Simulation summary

[DFT-HSE06] Ti2WCo3Ge3 (Amm2), (010)-oriented surface, 5.2 Å film (remark: doubtful): work function φ = 3.9 eV
[DFT-PBEsol] TiBiSe2 (P-6m2), (11-20)-oriented surface, 5.2 Å film: net magnetic moment μ = 0.0 Bohr magnetons per atom
[SCAN0] In2GaN3 (P31m), neutral Ga vacancy, 36-atom cell: calculated widest gap in the density of states around EF = 1.632 eV, calculated ε(lowest unoccupied) − ε(highest occupied) = 1.632 eV, total magnetization of the cell = 3 μ_B, maximum spin magnetic moment on a single atom = 0.627 μ_B
[DFT-PBEsol] GeSi5 (P2/c), (001)-oriented surface, 16.4 Å film, hydrogen-capped (remark: doubtful: the cell's symmetry or starting geometry may have kept it from a lower structure): E_vac − E_VBM = 4.8 eV
[DFT-r2SCAN] SrAg4 (I4/mmm), (100)-oriented surface, 8.6 Å film: average nearest-neighbour interatomic distance = 2.832 Å, film thickness measured between the outermost atomic centers = 6.972 Å, shortest interatomic distance d_min = 2.662 Å
[DFT-PBEsol] AuGa2Se4 (P-42m), neutral gallium-on-gold antisite, 28-atom cell: DOS within ~0.4 eV of EF = 0.328 states/eV per atom
[optPBE-vdW] Fe2Co5Ni5 (C2/m), neutral hydrogen interstitial, 36-atom cell, from the pure elements (remark: doubtful: it includes the strain energy of another functional's geometry): ΔEf = 0.3 eV
[PET-MAD-S 1.6 (machine-learned potential)] CaCuSb (P63/mmc), selenium on the antimony site, 1 in 8: substitution energy = -0.7 eV
[AM05] HgZn4Se2Te3 (R3m), (11-20)-oriented surface, 6.3 Å film: calculated energy band gap = 1.8 eV
[PET-MAD-S 1.6 (machine-learned potential)] NaAlSe2 (C2/m): isotropic shear modulus μ (Hill approximation) = 7.14 GPa, polycrystalline Young's modulus (Hill) = 19.13 GPa, Poisson's ratio (Voigt–Reuss–Hill average) = 0.339, longitudinal sound velocity vl (polycrystalline) = 3.232 km s⁻¹, speed of sound (shear waves, polycrystal) = 1.596 km s⁻¹, ΘD (elastic) = 170.2 K
[DFT-r2SCAN] In8P4As3Sb (P3m1), neutral interstitial indium, 48-atom cell, from the pure elements: ΔEf = 2.3 eV
[DFT-r2SCAN] RuCo5Ni (R3m): formation energy per atom = 0.1 eV atom⁻¹
[r²SCAN+rVV10] Sc3Cu4Sn2 (P31m), platinum on the copper site (9-fold site), 1 in 12: substitution energy = -1.5 eV
[DFT-PBEsol] K2NbCl2Br4 (C2/m), (001)-oriented surface, 17.7 Å film (remark: doubtful: the cell may not be fully relaxed): work function φ = 4.1 eV
[DFT-PBEsol] CsKS (P4/nmm), (100) surface, 7.6 Å film: calculated minimum vertical band gap = 1.597 eV
[DFT-r2SCAN] TiNbCSn (P-6m2), neutral tin vacancy defect (next to 6 Nb and 6 Sn), 32-atom cell: average outward movement of the atoms coordinating the defect site = -0.011 Å, largest displacement magnitude among host-lattice atoms = 0.067 Å
[DFT-PBEsol] Au2Ga2Sn (P63/mmc), aluminum on the gallium site, 1 in 12: substitution energy = -0.3 eV
[SCAN+rVV10] InAl2P2Sb (Cm), nitrogen on the phosphorus site (next to 3 Al and 1 In), 1 in 12 (remark: doubtful: it includes the strain energy of another functional's geometry): substitution energy = 0.4 eV
[DFT-r2SCAN] Ba4Au3, (10-11)-oriented film, about 9 Å thick, with Sr for the outermost Ba: calculated energy band gap = 0.0 eV
[MACE-MPA-0 (machine-learned potential)] AgInTe2 (P3m1): volume = 35 Å^3/atom; vs measured: AgInTe2 (I-42d): volume 33.02 Å³/atom (diffraction)
[DFT-r2SCAN] Ni3Pd3InSn (Pm): density ρ = 10.48 g/cm^3, average nearest-neighbour interatomic distance = 2.648 Å, unit-cell parameter a = 5.490 Å, b lattice parameter = 4.393 Å, length of lattice vector c = 5.513 Å, β angle of the conventional unit cell = 119.7 degrees
[DFT-PBEsol] GaBNP, neutral nitrogen vacancy defect in a sheet, 32-atom cell (remark: doubtful): E_vac − E_VBM = 4.1 eV
[r²SCAN+D3(BJ)-ATM] filled skutterudite BaOs4Sb12, neutral xenon interstitial, 34-atom cell, from the pure elements (remark: doubtful: it includes the strain energy of another functional's geometry): ΔEf = 7.6 eV
[DFT-PBEsol] Sc2PdSi2, (100)-oriented film, about 13 Å thick (on the ordered crystal's own axes), with Zr for the outermost Sc: DOS within ~0.2 eV of EF = 0.545 states/eV per atom
[DFT-r2SCAN] Zr3PtNi2Zn3 (P31m): DOS within ~0.4 eV of EF = 0.664 states/eV per atom
[DFT-r2SCAN] HfTi3Ta4Si4 (Amm2): formation energy per atom = -0.6 eV atom⁻¹
[DFT-HSE06] V6CrOs5 (Immm): formation energy per atom = -0.3 eV atom⁻¹
[SevenNet-l3i5 (machine-learned potential)] La3Ag3In (P-1), neutral boron interstitial, 28-atom cell, from the pure elements: ΔEf = 0.6 eV
[DFT-PBEsol] Y3Zn2Si4 (C2/m), (110) surface, 11.3 Å film: DOS within ~0.2 eV of EF = 0.426 states/eV per atom
[mBEEF] Ag4Al (C2/m), Au substituting for Ag, 1 in 24: DOS within ~0.4 eV of EF = 0.268 states/eV per atom
[DFT (LDA)] CaO2, (001) film, about 14 Å thick, with Mg for the outermost Ca: electron affinity = 3.9 eV
[DFT-HSE06] In4GaP4As (Imm2) (remark: doubtful: it includes the strain energy of another functional's geometry): formation energy per atom = -0.3 eV atom⁻¹